Crystal  Space group  System  Theory  Remark  Calculated band gap Eg [eV]  lab value
4H-SnS2  -  -  HSE06+D3(BJ)  -  2.17  band gap = 2.22 eV (4-layer polytype, optical absorption)
L12 VRh3  -  [001] axis strained uniaxially by -2.4%  DFT-HSE06  -  0.00  -
AsCl2Br  P1, triclinic  under an applied pressure of 8 GPa  DFT (LDA)  -  0.77  -
CdHg2SnTe4  I-4, tetragonal  constrained to the CdHg2ZnTe4 lattice  r2SCAN+D3(BJ)-ATM  -  0.25  -
Ga5AlP4As2  P3m1, trigonal  -  M06-SX  -  1.17  -
LuScAl2O6  R3, rhombohedral  -  DFT-HSE06  -  6.75  -
LuHfSbO6  P312, trigonal  -  DFT (LDA)  -  3.10  -
GaAl2N3  P4/nmm  at 5 GPa  DFT-HSE06  -  3.94  GaAl2N3 (alloy, P63mc): band gap = 4.87 eV (film, optical transmittance and reflectance)
monoclinic Ga2S3  -  uniaxial ε_[010] = -1.5%, ε⊥ = 0  DFT-PBEsol  -  1.77  unstrained Ga2S3 (Cc): band gap = 3.2 eV
β-TeO3  -  (0001) plane strained biaxially by -2%  SOGGA11-X  -  5.26  unstrained TeO3 (VF3-type rhombohedral (phase I, beta-TeO3), R-3c): band gap = 3.25 eV (powder)
Hg4S2SeTe  I-42m, tetragonal  constrained to the Cd4S2SeTe lattice  vdW-DF-C09  -  0.00  -
Mg4Pt2InAl  P-6m2, hexagonal  -  DFT-r2SCAN  -  0.00  -
chalcopyrite MgSnAs2  -  constrained to the CdSnAs2 lattice  HISS  -  1.58  -
Cd2Hg2ZnSe5  Cm  on the lattice of Cd2Hg2ZnS5  DFT (LDA)  -  0.33  -
hexagonal diamond Si  P63/mmc, hexagonal  under biaxial strain of +2% in the (11-20) plane, other dimensions fixed  QSGW  -  1.00  unstrained Si (4-layer polytype, P63/mmc): band gap = 1.2 eV (optical transmission)
TiTe  I41md, tetragonal  constrained to the HfTe lattice  DFT-PBEsol  -  0.00  -
Ca3In2O6  I4/mmm, tetragonal  under an applied pressure of 6 GPa  r2SCAN+SOC  -  1.66  -
Sr2ZrTiO6  C2/m, monoclinic  (001) plane strained biaxially by -0.8%  DFT-HSE06  -  4.19  -
In4GaAsSb4  Imm2, orthorhombic  under an applied pressure of 4.5 GPa  DFT-r2SCAN  -  0.28  -
CdHgS2  P-4m2, tetragonal  -  DFT-r2SCAN  -  0.58  -
WMoAl2  Pmmm  -  DFT (LDA)  -  0.00  -
defect stannite ZnIn2Se4  I-42m  -  WC  -  0.78  ZnIn2Se4 (I-42m): band gap = 1.82 eV (film, 293 K, optical absorption)
Ge3Si7  R3m, rhombohedral  (0001) plane strained biaxially by -0.75%  DFT-HSE06  -  0.99  Si0.7Ge0.3 (alloy, amorphous): optical gap = 1.55 eV (film, hydrogenated (a-Si1-xGex:H), glow discharge)
B2 FeV  -  -  r2SCAN+SOC  doubtful  0.00  -